ZnSb2O6 (P-31m): theory against experiment

### Lattice constant c
| source | value | notes |
|---|---|---|
| DFT-PBEsol | 4.487 Å | calculated |
| expt. | 4.568 Å | powder XRD |

### Lattice constant a
| source | value | notes |
|---|---|---|
| DFT-PBEsol | 5.204 Å | calculated |
| expt. | 5.114 Å | powder XRD |